Computed values

## CrW3C2N2 in Fmm2, +2.4% biaxial strain in the (001) plane
LDA results
calculated band gap: 0.0 eV

## Hg3S2Se in R3
r²SCAN results
calculated band gap: 0.0 eV

## GeSO3 in P21/m
PBEsol results
calculated band gap: 3.1 eV

## MgSnGe2O4 in I4mm
r2SCAN0 results
calculated band gap: 2.5 eV

## gallium aluminum nitride GaAl2N3 in P-3m1, +2.4% biaxial strain in the (10-10) plane
GLLB-SC results
calculated band gap: 4.3 eV
experimental value: GaAl2N3 (alloy, P63mc): band gap 4.87 eV (film, optical transmittance and reflectance)

## cobalt iridium nickel arsenide Co2IrNiAs2 in P-62m, +1% biaxial strain in the (0001) plane
PBE results
calculated band gap: 0.0 eV

## gallium aluminum phosphide Ga2AlP3 in P3m1
GW (G0W0 from PBE) results
calculated band gap: 2.2 eV

## Ba3Sn2TiO9 in P4/mmm
mBJ results
calculated band gap: 2.5 eV

## Ti2W5 in Fmmm, +2% uniaxial strain along [100], other dimensions held
PBE results
calculated band gap: 0.0 eV

## RbCdSb in P4/nmm, +2.4% biaxial strain in the (001) plane
r²SCAN results
calculated band gap: 0.0 eV

## NbRu2IrO8 in Imm2, at 10 GPa
PBEsol+U results
calculated band gap: 0.0 eV

## Mg-Sc-Ta compound Mg2ScTa in Pmm2, +1.6% biaxial strain in the (001) plane
PBE results
calculated band gap: 0.0 eV

## SnO2 in P6222
PBE results
calculated band gap: 2.0 eV
experimental value: SnO2 (rutile, P42/mnm): band gap 3.5 eV

## Ga2AlP2As in P3m1, at 4 GPa
HSE06@PBE results
calculated band gap: 2.1 eV

## full-Heusler NbFe2Al in Fm-3m
WC results
calculated band gap: 0.3 eV

## AlGe2TaO6 in Fm-3m, at 5 GPa
PBE results
calculated band gap: 2.0 eV